* BaWO4 in P21/c: hybrid DFT (HSE06) theoretical bandgap energy 5.16 eV
* Ba2ZnSb2 in Ibam: G0W0 with spin-orbit coupling theoretical bandgap energy 0.78 eV
* spinel MgSc2Se4 in Fd-3m: an optimally tuned hybrid with spin-orbit coupling theoretical bandgap energy 2.46 eV; vs observed: band gap 2.3 eV (powder, optical absorption)
* SrZnSnSe4 in Ama2: hybrid DFT (HSE06) theoretical bandgap energy 2.69 eV; vs observed: SrZnSnSe4 (orthorhombic): band gap 1.82 eV